First-principles data

| compound | symmetry | case | lab value | method | free-carrier plasma energy [eV] |
|---|---|---|---|---|---|
| K4PdAu5 | C2/m | - | - | r2SCAN, from the optical spectrum | 3.65 |
| HfZrN2 | P4/mmm | wavelength: 633, thickness: 10 | - | r2SCAN, from the optical spectrum | 9.07 |
| Sr2LaGe3O9 | P-3m1 | - | - | r2SCAN+rVV10, from the optical spectrum | 3.70 |
| TaS2 | P63mc | - | TaS2 (P63/mmc): plasma energy = 2.98 eV (roughly, in the basal plane, from the integrated optical conductivity, on a single crystal) | r2SCAN, from the optical spectrum | 2.95 |